ferroelectric LN, -1.5% strain applied along the [11-20] axis by r2SCAN => cell volume per atom 10.5 Å³/atom [experimental value: unstrained LiNbO3 (R3c): volume 10.62 Å³/atom (293 K, diffraction)]
Na7LiB4O10 [P1], +1% biaxial strain in the (001) plane by SevenNet-l3i5 (machine-learned potential) => cell volume per atom 11.7 Å³/atom